Computed values

1. InAsO4 [I41/amd]: SevenNet-0 (machine-learned potential) shear modulus (Hill average) 50.05 GPa, Young's modulus (Hill average) 132.7 GPa, elastic constant C11 182.2 GPa, elastic constant C12 57.42 GPa, elastic constant C13 104.0 GPa, elastic constant C33 323.9 GPa
2. LiAuSrSi2 [I-4m2, no. 119]: DFT-HSE06 calculated band gap 0.0 eV
3. Ba4PO [P2/m, no. 10]: HSE03+SOC calculated band gap 0.0 eV
4. InLa2Ge [Fm-3m, no. 225]: DFT (LDA) formation energy -0.5 eV/atom
5. Lu2ZrInO [P4/mmm]: DFT-PBEsol (remark: without LO-TO splitting) highest zone-center phonon frequency 440 cm-1
6. SnNa2BaS2Se2 [C2, no. 5]: DFT-r2SCAN hole mass (harmonic mean over directions) 1.167 m_e, shear modulus (Hill average) 10.67 GPa, Young's modulus (Hill average) 28.62 GPa, Poisson's ratio (Hill average) 0.341, longitudinal speed of sound in a polycrystal 3.401 km/s
7. Al6GaP4As3 [R3m, no. 160]: DFT-PBEsol transverse speed of sound in a polycrystal 3.685 km/s, elastic Debye temperature 439.6 K
8. Ni3Pd [I4/mmm]: DFT-r2SCAN net magnetic moment 0.7 μB/atom; vs experiment: Ni0.75Pd0.25 (alloy, Fm-3m): saturation moment per atom = 0.59 μB
9. AgNb2 [I4/mmm, no. 139]: DFT-HSE06 (remark: doubtful) mean Fermi velocity 6.080 10⁵ m/s
10. Sr4CdS5 [I4/mmm]: DFT-PBEsol elastic Debye temperature 319.7 K
11. ScYNa2Se2S2 [P2/m, no. 10]: MACE-MPA-0 (machine-learned potential) formation energy -1.7 eV/atom
12. Al2Pt6B [Fm-3m, no. 225]: DFT-PBEsol density of states within about 0.2 eV of the Fermi level 0.465 states/eV per atom
13. Ag3CuTi2 [P-6m2, no. 187], -1.5% biaxial strain in the (11-20) plane: HSE03 density of states within about 0.2 eV of the Fermi level 0.622 states/eV per atom, energy relative to the unstrained cell 5.186 meV/atom, mean in-plane stress, positive in tension -3.685 GPa
14. Zr3C2 [P-3m1, no. 164]: DFT-PBEsol formation energy -0.8 eV/atom
15. ZnCu2CdO4 [P-42m, no. 111]: DFT-PBEsol density 6.680 g/cm³, mean distance to the nearest neighbour 1.983 Å, lattice constant a 5.153 Å, lattice constant c 3.454 Å, mean distance from Cd to its 4 nearest neighbours 2.201 Å, mean distance from Cu to its 4 nearest neighbours 1.940 Å
16. RhMnTiGe [F-43m, no. 216]: SCAN volume 13 Å³/atom
17. ZrTiS6 [Pm], +1.8% shear strain between [010] and [001]: PET-OMat-S+D3(BJ) (machine-learned potential) energy relative to the unstrained cell 0.532 meV/atom, shear stress 0.494 GPa
18. In2STe2 [Cc, no. 9]: DFT-PBEsol (remark: doubtful) mean electronic relative permittivity 8.902, long-wavelength refractive index (mean over directions) 2.984
19. TiSc2N3 [P-3m1, no. 164]: PBEsol+DMFT calculated band gap 0.0 eV
20. AlScO3 [R3c, no. 161]: PET-OMAD-S (machine-learned potential) elastic constant C44 101.9 GPa, Poisson's ratio (Hill average) 0.272, longitudinal speed of sound in a polycrystal 8.818 km/s, transverse speed of sound in a polycrystal 4.936 km/s, elastic Debye temperature 765.7 K; vs experiment: AlScO3 (perovskite, Pnma): longitudinal speed of sound = 10.08 km/s (isotropic aggregate value), transverse speed of sound = 5.72 km/s (isotropic aggregate value)
21. Pt5PdLa4Ca2 [I4/mmm, no. 139]: DFT-PBEsol calculated band gap 0.0 eV
22. zincblende BSb: DFT-r2SCAN highest zone-centre vibration of the computed cell 631.7 cm⁻¹
23. GaAlIn2NSb3 [Pmm2, no. 25]: DFT-HSE06 volume 26 Å³/atom
24. Mg2Hg2SeS3 [Pm]: PBEsol+D3(BJ) (remark: doubtful) hole mass (harmonic mean over directions) 0.610 m_e
25. GaZnTi6 [Pm-3, no. 200]: HSEsol volume 16 Å³/atom
26. Ga2SrO4 [P21, no. 4]: r²SCAN+D3(BJ) (remark: without LO-TO splitting) highest zone-center phonon frequency 798 cm-1
27. AlGa4P4As [Imm2, no. 44], +1.6% biaxial strain in the (010) plane, other dimensions held: DFT-PBEsol energy relative to the unstrained cell 6.414 meV/atom, mean in-plane stress, positive in tension 3.003 GPa
28. Sc3Si [Pm-3m, no. 221]: DFT-HSE06 calculated band gap 0.0 eV
29. NbZr [Pm-3m, no. 221]: r²SCAN+SOC calculated band gap 0.0 eV
30. Tl2GeCl5Br [I4mm]: DFT-r2SCAN volume 27 Å³/atom
31. GaPOSe2S [P1]: DFT (LDA) volume 21 Å³/atom
32. MnZr3O [Pm-3m, no. 221], -2% uniaxial strain along [110]: PBEsol+DMFT calculated band gap 0.0 eV